First-principles data

r2SCAN+rVV10 predicts that Co6PdPtSi8 [R3, no. 146] (remark: doubtful: it includes the strain energy of another functional's geometry) has a heat of formation of -0.42 eV/atom. LDA predicts that a (0 0 1)-oriented surface of magnesium monoxide (film thickness 8.5 Å) has an electron affinity of 1.34 eV. As measured, MgO (Fm-3m) has an electron affinity of 0.85 eV. PBE gives ordered Hf0.25Zr0.25Ti0.5N [Cmmm, no. 65] a near-Fermi-level density of states (DOS, window half-width ≈ 0.4 eV) of 0.428 states/eV per atom. PBE gives Ta3Ti [Fm-3m, no. 225] an atomic volume of 18.0 A^3/atom. HSE06@PBE gives a substitutional tellurium impurity at the bromine site (Te(Br)) in HgBrI [P-4m2, no. 115] (12.5% Te-doped) (remark: doubtful) a calculated widest gap in the density of states around E_F of 0.822 eV. Measurements on undoped HgBrI (alloy, Cmc21) find a band gap of 2.7 eV (approximate absorption edge from UV-vis diffuse reflectance). HSE06@PBE gives a (0 1 0)-oriented surface of BaSeS [Cc, no. 9] (film thickness 9.8 Å) an E_vac − E_VBM of 4.97 eV. PBEsol predicts that a neutral S-on-W antisite in a sheet of WS2 (36-atom cell) has an electron affinity of 4.84 eV. PBEsol predicts that a substitutional phosphorus impurity at the germanium site (P(Ge)) in ordered Si0.5Ge0.5 [P-6m2, no. 187] (6.25% P-doped) has a calculated E_LUMO − E_HOMO of 0.000 eV.